[DFT (r2SCAN)] wurtzite indium arsenide, substitutional Mg on the In site (MgIn), 1 in 24: lattice constant a = 4.303 Å, lattice constant c = 7.078 Å, mean distance from the doped site to its 4 nearest neighbours = 2.601 Å, change in volume per atom = -0.331 %
[hybrid DFT (HSE06)] GaBa₂LiS₄ [No. 11]: lattice constant a = 7.233 Å, lattice constant b = 7.008 Å, lattice constant c = 8.245 Å
[hybrid DFT (HSE06)] Zn₃Mg₅Se₈ [No. 35], substitutional Bi on the Zn site (BiZn) (site 2 of 2), 1 in 6: lattice constant a = 8.357 Å, lattice constant b = 8.287 Å, lattice constant c = 11.96 Å, mean distance from the doped site to its 4 nearest neighbours = 2.909 Å, change in volume per atom = 3.268 %
[DFT (r2SCAN)] TaNb7 [I4/mmm]: lattice constant a = 4.667 Å, lattice constant c = 13.23 Å
[DFT (PBEsol)] SnGe₅S₃Te₃ [No. 1], substitutional Li on the Ge site (LiGe) (site 3 of 5), 1 in 10: lattice constant a = 4.041 Å, lattice constant b = 6.888 Å, lattice constant c = 10.79 Å, mean distance from the doped site to its nearest neighbour = 2.581 Å, change in volume per atom = -2.831 %
[DFT (r2SCAN)] HgGa4As4S [Cm]: lattice constant a = 6.972 Å, lattice constant b = 4.025 Å, lattice constant c = 16.78 Å
[DFT (r2SCAN)] Sn₂Ru [No. 140], substitutional Pd on the Ru site (PdRu), 1 in 8: lattice constant a = 6.417 Å, lattice constant c = 5.759 Å, mean distance from the doped site to its 10 nearest neighbours = 2.854 Å, change in volume per atom = 0.648 %
[DFT (PBEsol)] LiCO₂ [No. 14], substitutional N on the C site (NC), 1 in 8: lattice constant a = 3.695 Å, lattice constant b = 4.965 Å, lattice constant c = 9.789 Å, mean distance from the doped site to its 2 nearest neighbours = 1.289 Å, change in volume per atom = -2.779 %
[DFT (r2SCAN)] Sn₂InMg₇ [No. 139], substitutional Bi on the Sn site (BiSn), 25% Bi: lattice constant a = 4.805 Å, lattice constant c = 21.53 Å, mean distance from the doped site to its 8 nearest neighbours = 3.048 Å, change in volume per atom = 2.023 %
[DFT (r2SCAN)] TiSc₂O₅ [No. 36], substitutional Hf on the Sc site (HfSc) (site 1 of 2), 1 in 12: lattice constant a = 3.856 Å, lattice constant b = 10.15 Å, lattice constant c = 10.27 Å, mean distance from the doped site to its 6 nearest neighbours = 2.080 Å, change in volume per atom = 0.670 %
[DFT (r2SCAN)] Al₇Cu₃Ru₄ [No. 123]: lattice constant a = 3.045 Å, lattice constant c = 19.87 Å
[DFT (r2SCAN)] CaMgCu [P4/nmm], Au substituting for Cu, 12.5% Au (remark: doubtful: the k-mesh, or the interpolation on it, may be too coarse): lattice constant a = 4.263 Å, lattice constant c = 7.653 Å, mean distance from the doped site to its 4 nearest neighbours = 2.808 Å
[DFT (r2SCAN)] B20 nickel monosilicide [No. 198], substitutional vanadium on the Si site, 1 in 16: lattice constant a = 4.479 Å, mean distance from the doped site to its 7 nearest neighbours = 2.582 Å, change in volume per atom = 0.906 %
[DFT (r2SCAN)] Hf₅ScC₆ [No. 12], substitutional Nb on the Hf site (NbHf) (site 1 of 3), 1 in 20: lattice constant a = 5.679 Å, lattice constant b = 9.826 Å, lattice constant c = 5.679 Å, mean distance from the doped site to its 6 nearest neighbours = 2.272 Å, change in volume per atom = -0.522 %
[DFT (r2SCAN)] ZnHg₃MgTe₅ [No. 8], substitutional I on the Te site (ITe) (site 3 of 5), 1 in 15: lattice constant a = 8.012 Å, lattice constant b = 4.625 Å, lattice constant c = 18.95 Å, mean distance from the doped site to its 4 nearest neighbours = 3.151 Å, change in volume per atom = 3.000 %
[DFT (r2SCAN)] Pd₂PtTe₄Se₂ [No. 8]: lattice constant a = 12.60 Å, lattice constant b = 3.948 Å, lattice constant c = 8.821 Å
[DFT (r2SCAN)] InRhF6 [R-3], Ru substituting for Rh, 1 in 4: lattice constant a = 5.054 Å, lattice constant c = 14.22 Å, mean distance from the doped site to its 6 nearest neighbours = 1.996 Å, change in volume per atom = 0.625 %
[DFT (PBEsol)] FeAgI₄ [No. 82] (remark: not the ground state): lattice constant a = 6.163 Å, lattice constant c = 11.60 Å
[DFT (r2SCAN)] Ti₂Se₃ [No. 148], substitutional Sn on the Ti site (SnTi) (site 3 of 3), 25% Sn: lattice constant a = 6.689 Å, lattice constant c = 17.59 Å, mean distance from the doped site to its 6 nearest neighbours = 2.830 Å, change in volume per atom = 11.68 %
[r2SCAN+D3(BJ)] PtTaSSe₃ [No. 156]: lattice constant a = 3.569 Å, lattice constant c = 11.77 Å
[DFT (r2SCAN)] Pd₈MgCa₃ [No. 160]: lattice constant a = 5.377 Å, lattice constant c = 26.36 Å
[DFT (r2SCAN)] B2 TiCo [Pm-3m], Sb substituting for Ti, 1 in 16: lattice constant a = 2.996 Å, mean distance from the doped site to its 8 nearest neighbours = 2.648 Å, change in volume per atom = 0.753 %
[DFT (PBEsol)] Fe₂MnSi [No. 225]: lattice constant a = 5.521 Å [experiment: a = 5.669 Å (X-ray diffraction)]
[DFT (r2SCAN)] Li6Nb2PO6 [P1], middle pair: lattice constant a = 6.174 Å, lattice constant b = 6.799 Å, lattice constant c = 8.880 Å, shortest distance between the two P atoms = 3.633 Å
[DFT (r2SCAN)] Sn₁₂LaCa₃ [No. 123]: lattice constant a = 4.761 Å, lattice constant c = 18.94 Å
[DFT (PBEsol)] Cr4Hf2Ge5 [Ibam]: lattice constant a = 7.651 Å, lattice constant b = 16.28 Å, lattice constant c = 5.003 Å
[DFT (r2SCAN)] Mn₂VNb [No. 123]: lattice constant a = 2.957 Å, lattice constant c = 5.924 Å
[DFT (r2SCAN)] CrMgCs₂H₆ [No. 164]: lattice constant a = 6.356 Å, lattice constant c = 5.008 Å
[DFT (PBEsol)] indium antimonide-IV [No. 63], substitutional vanadium on the In site (site 2 of 2), 1 in 12: lattice constant a = 5.986 Å, lattice constant b = 6.144 Å, lattice constant c = 17.31 Å, mean distance from the doped site to its 8 nearest neighbours = 3.052 Å, change in volume per atom = -2.624 %
[DFT (r2SCAN)] SrRhZnIn [R3m]: lattice constant a = 4.406 Å, lattice constant c = 17.38 Å, density = 6.323 g/cm³, mean distance to the nearest neighbour = 2.799 Å, shortest distance between two atoms = 2.548 Å
[DFT (r2SCAN)] Al₂Mo₅W [No. 115]: lattice constant a = 4.938 Å, lattice constant c = 4.975 Å
[DFT (r2SCAN)] NbTa₄Ti₃C₄ [No. 156], substitutional Sc on the Ti site (ScTi) (site 1 of 3), 16.7% Sc: lattice constant a = 3.103 Å, lattice constant c = 19.88 Å, mean distance from the doped site to its 3 nearest neighbours = 2.269 Å, change in volume per atom = 1.512 %